PBEsol run on bct Si [I4/mmm] finished: V/N = 21.2 A^3/atom; vs experiment: Si (Fd-3m): volume 20.02 Å³/atom (298 K, diffraction)
TASK run on TiSiC2 [P-4m2], uniaxial [110] strain of -0.5% finished: computed band gap = 1.25 eV
LDA run on IrNiCuAl3 [P4mm] finished: density of states N(E) averaged over approximately EF ± 0.4 eV = 0.271 states/eV per atom
HSE06 run on Sr2Li2HfSe5 [C2/m], -1.5% (001) biaxial strain finished: V/N = 24.1 A^3/atom
PBEsol run on EuMn2P2 [P-3m1] (remark: without LO-TO splitting) finished: highest optical phonon frequency at Γ = 399 cm-1
r²SCAN run on PtTeSe [P3m1] finished: density of states N(E) averaged over approximately EF ± 0.2 eV = 0.270 states/eV per atom, average electron speed at the Fermi level = 4.513 10⁵ m/s, direction-averaged Drude plasma frequency = 2.473 eV, basal-plane Drude plasma energy ħω_p = 2.424 eV, c-axis unscreened plasma energy = 2.569 eV, ⟨ρλ⟩ (orientational average) = 38.17 10⁻¹⁶ Ω m²
SCAN+rVV10 run on Zr3C2 [R-3c] finished: V/N = 15.4 A^3/atom
r2SCAN+D3(BJ)+SOC run on Zr2Al3 [Fdd2] finished: V/N = 18.3 A^3/atom
HSE06 run on Cu2HgSnS2Se2 [Fmm2] finished: electron effective mass m* = 0.09 m_0
r2SCAN+rVV10 run on WSnS2Se2 [P-3m1] (remark: without LO-TO splitting) finished: highest optical phonon frequency at Γ = 377 cm-1
PBEsol run on YZn5Sb [P4/mmm] finished: ρ_calc = 6.528 g/cm³, mean nearest-neighbour distance = 2.828 Å, unit cell dimension a = 4.082 Å, c = 8.206 Å, mean first-shell distance at the Zn site = 2.986 Å
r²SCAN run on dilanthanum triselenide [C2/c] finished: E_f = -2.25 eV/atom; vs experiment: La2Se3 (cubic, I-43d): formation enthalpy -933 kJ/mol (298 K)
PBEsol+D3 run on ordered Zn2Se0.5S0.5Po [I-4], uniaxial [110] strain of +3% finished: computed band gap = 0.49 eV
MEAM (force field) run on D022 VPt3 [I4/mmm] finished: V/N = 14.5 A^3/atom; vs experiment: volume 14.36 Å³/atom (diffraction)
SCAN run on ordered Sc0.75In0.125Al0.125N [R3m] (remark: doubtful: it includes the strain energy of another functional's geometry) finished: E_f = -1.80 eV/atom
PBEsol run on Ba2SrCaAu [P4/mmm] (remark: without LO-TO splitting) finished: highest optical phonon frequency at Γ = 191 cm-1
r²SCAN run on CuPt4 [I4/m] finished: density of states N(E) averaged over approximately EF ± 0.2 eV = 1.172 states/eV per atom
DD-r2SCANH run on ordered Ga0.75Al0.25P0.25As0.75 [Pmm2], uniaxial [010] strain of -1.5% finished: computed band gap = 1.86 eV
r²SCAN run on Ca6Se3O2 [C2/m] finished: unit cell dimension a = 6.594 Å, cell parameter along the b axis = 11.83 Å, c = 6.697 Å, ρ_calc = 3.386 g/cm³, mean nearest-neighbour distance = 2.592 Å, β (conventional cell) = 107.0 degrees
MACE-MPA-0 (machine-learned potential) run on AgCuO2 [Pmmm] finished: V/N = 13.3 A^3/atom; vs experiment: AgCuO2 (R-3m): volume 12.39 Å³/atom (diffraction)
AM05 run on K2ScInI4Br2 [P-1] finished: mh* (harmonic average over directions) = 0.890 m_0
SevenNet-l3i5 (machine-learned potential) run on CoPt2Ni2 [I4mm] finished: V/N = 12.9 A^3/atom
MACE-MPA-0 (machine-learned potential) run on TiNi5 [Cmmm] finished: bulk modulus B = 187 GPa
PBEsol run on Sr2CdO2Br2 [C2/m] finished: Debye temperature derived from elastic moduli = 215.4 K
HSE06 run on Cu2Al [P-3m1] finished: density of states N(E) averaged over approximately EF ± 0.2 eV = 0.170 states/eV per atom
EAM (force field) run on AgAl4 [R-3m], +2% uniaxial strain along [11-20], other dimensions held finished: strain energy = 2.363 meV/atom, uniaxial stress σ (positive in tension) = 2.088 GPa
r²SCAN run on barium platinate [Cmcm], fixed SrPtO3 cell finished: computed Eg (direct) = 1.069 eV
r2SCAN+rVV10 run on cobalt monosilicide [Immm], shear strain of +2.25% between the [010] and [001] directions finished: density of states N(E) averaged over approximately EF ± 0.2 eV = 0.519 states/eV per atom, average electron speed at the Fermi level = 3.054 10⁵ m/s, strain energy = 2.635 meV/atom, shear stress τ = 3.293 GPa
PBEsol run on ScRh3 [Pm-3m], fixed TaRh3 cell finished: density of states N(E) averaged over approximately EF ± 0.2 eV = 0.902 states/eV per atom, average electron speed at the Fermi level = 4.060 10⁵ m/s
evGW@r2SCAN run on SiGe2S6 [Fdd2] finished: computed Eg (direct) = 4.708 eV
r²SCAN run on WC-type niobium(III) nitride, uniaxial [11-20] strain of -3% finished: V/N = 10.7 A^3/atom; vs experiment: unstrained NbN (P-6m2): volume 10.44 Å³/atom (diffraction)
PET-OMat-S (machine-learned potential) run on Ga2Al5As5P2 [R3m] finished: bulk modulus B = 69 GPa